First-principles data

Calculations on Hf2VCN2 [Imm2] ((010) in-plane biaxial strain of -4.5%) with DFT (r2SCAN) (remark: not the ground state; doubtful) yield an average volume per atom of 10.2 A^3/atom.

When unstrained SnO2 (P42/mnm) is measured, the volume is 11.91 Å³/atom (diffraction). Calculations on rutile SnO2 (+1.5% [100] uniaxial strain) with PW91 yield an average volume per atom of 12.6 A^3/atom.